Calculated properties

Crystal, Symmetry, Case, Functional, Remark, Atomic volume [A^3/atom], experiment
ScTaC₂, R3̄m, (0001)-plane biaxial strain: +0.8%, DFT-PBEsol, -, 12, -
In₃GaTe₂Se₂, P3m1, -, DFT (LDA), -, 30, -
MoSn₂, P6₂22, -, DFT (LDA), -, 19, -
cadmium(II) telluride, -, -, DFT-r2SCAN, -, 35, volume 34.01 Å³/atom (diffraction)
K₂AgBi, Cmcm, uniaxial strain ∥ [100]: +1.5%, PET-OMAD-S (machine-learned potential), -, 35, unstrained K2AgBi (C2221): volume 35.01 Å³/atom (diffraction)
AgCu₂Al₃, Fmm2, -, DFT-PBEsol, -, 15, -
Cu₄In₃Sn, Pmm2, uniaxial strain ∥ [001]: -2.4%, MACE-MPA-0 (machine-learned potential), -, 18, -
silver orthovanadate, C2/c, -, DFT-PBE, -, 15, "volume 14.55 Å³/atom (153 K, diffraction)"
Bi3V3N8, Pm, +2.4% uniaxial strain along [100], SevenNet-0 (machine-learned potential), doubtful: it relaxed to a cell whose proportions differ from the given one's by over 8%, 16, -
anti-rutile dititanium nitride, -, uniaxial strain ∥ [100]: +1.5%, MACE-MPA-0 (machine-learned potential), -, 12, unstrained Ti2N (P42/mnm): volume 12.37 Å³/atom (diffraction)
Zn2SeTe, P3m1, +1% biaxial strain in the (0001) plane, Stillinger-Weber (force field), -, 26, -
GePb₃C₃Sn, Pm, -, DFT-PBE, -, 22, -
WMo₃N₄, P6̄m2, -, DFT (LDA), -, 10, -
4H-carborundum, P6₃mc, (0001)-plane biaxial strain: +0.75%, DFT (LDA), -, 10, unstrained SiC (R3m): volume 10.33 Å³/atom (diffraction)
Si₂SnGe, P31m, (0001)-plane biaxial strain: -3%, DFT-PBEsol, -, 23, -
Cd₃CuO₄, C2/m, -, MACE-MPA-0 (machine-learned potential), -, 13, -
HGaO₂, P2₁3, -, DFT (LDA), doubtful, 7, "HGaO2 (Pnma): volume 8.22 Å³/atom (293 K, diffraction)"
ZrGa2, Fddd, -, DFT-PBEsol, -, 18, ZrGa2 (Cmmm): volume 17.69 Å³/atom (diffraction)
Sc₂Sn₂O₇, Fd3̄m, -, PET-OMat-S (machine-learned potential), -, 12, -
Cu6Hg3As4S12, R3, +1% uniaxial strain along [0001], revPBE+D3(BJ), -, 20, unstrained Cu6Hg3As4S12 (R3): volume 20.31 Å³/atom (diffraction)
Ni₅AuSn₂, Amm2, -, DFT-PBEsol, -, 13, -
lithium magnesium nitride, P4₂/mmc, -, DFT-PBEsol, -, 10, -
MnBiFe₂O₆, R3, at 3 gigapascals, MACE-MPA-0 (machine-learned potential), -, 12, -
columbium, -, (001)-plane biaxial strain: +2%, DFT-PBE, -, 18, unstrained Nb (Im-3m): volume 17.98 Å³/atom (diffraction)